Calculated properties

Crystal  Symmetry  Functional  Theoretical band gap [eV]  measured
HgCdOSe  Pca21  HSE  0.2  -
CaCdO₁₂Pb₂Te₂  No. 147  HSE  2.8  -
AgAl₂LiO₈Zn₄  No. 14  r²SCAN  1.6  -
MgO₁₁P₄  No. 2  r2SCAN+rVV10  6.1  -
Be₂CN₄Si  No. 7  HSE  5.9  -
GaIn₂O₆Sc  No. 33  G0W0 with spin-orbit coupling  4.2  -
O₄SrTa₂  No. 59  HSE  1.8  -
GaSiTe  No. 186  HSE  1.3  -
ordered Cd₀.₈Zn₀.₂O  No. 36  HSE  0.9  Cd0.8Zn0.2O (alloy, Fm-3m): optical gap 2.52 eV (film, Optical gap)
TlV3O9  C2/c  r²SCAN  2.7  -
InNSc₂  No. 194  GGA-PBEsol  0.0  -
Ga₁₄GeN₁₆Zn  No. 25  r2SCANh  2.6  -
AlSi2C2N  P3m1  evGW0  3.9  -
Be₄HfN₄  No. 160  HSE  2.7  -
NbO₃Tl  No. 14  DD-r2SCANH with spin-orbit coupling  3.6  -
Cl₂Ra  No. 62  HSE  6.4  -
Cu₁₅Ga₁₆Te₃₂Tl  No. 1  HSEsol  1.4  -
Be₂CsKTe₄Zn  No. 12  HSE  2.8  -
AsGe₈Sb₂Te₅Zr₈  No. 1  r²SCAN  0.0  -
Cd3Zn5O8  Pmc21  HSE  1.8  -
Se₂Si  No. 122  HSE  3.3  Se2Si (phase not stated): band gap 2.4 eV
BaO₄RbSb  No. 19  r²SCAN  3.5  -
AgBeGaTe3  Cm  HSE  1.2  -
AlLiS₄Zn₂  No. 7  HSE  4.2  -